Computed values

When LaNbAl4 (F-43m) (constrained to the ScNbAl4 lattice) is calculated with DFT (r2SCAN), the wavenumber of the lowest-lying optical phonon at the Brillouin zone centre (negative if imaginary) is 132.8 cm-1.
We ran DFT-PBEsol on KLiPdCl6 (P312) (-2.4% biaxial strain parallel to (11-20)) and found that its wavenumber of the lowest-lying optical phonon at the Brillouin zone centre (negative if imaginary) is 35.44 cm-1, its average high-frequency dielectric constant is 3.675 and its zero-frequency electronic refractive index (directional average) is 1.917.
When BaSr2CaO4 (Cmmm) (-0.8% biaxial strain parallel to (001)) is calculated with MS2, the theoretical direct gap Eg,dir is 3.076 eV.
When MgLa2Al7 (P-4m2) is calculated with PET-OMat-S (machine-learned potential) (remark: without LO-TO splitting), the top zone-centre optical mode is 372 cm-1.
When CdTe (R3m) is calculated with mBEEF, the V/N is 35.4 A^3/atom. In experiments on CdTe (F-43m), the volume is 34.01 Å³/atom (diffraction).
When Ti2Ta2C3 (C2/m) is calculated with DFT (r2SCAN) (remark: without LO-TO splitting), the top zone-centre optical mode is 707 cm-1.
When AlIr2Sn2 (P-3m1) is calculated with vdW-DF-cx, the V/N is 18.1 A^3/atom.
We ran optB86b-vdW on Y2AlN3 (Immm) (+2.4% biaxial strain parallel to (010)) and found that its theoretical VBM–CBM gap is 0.59 eV.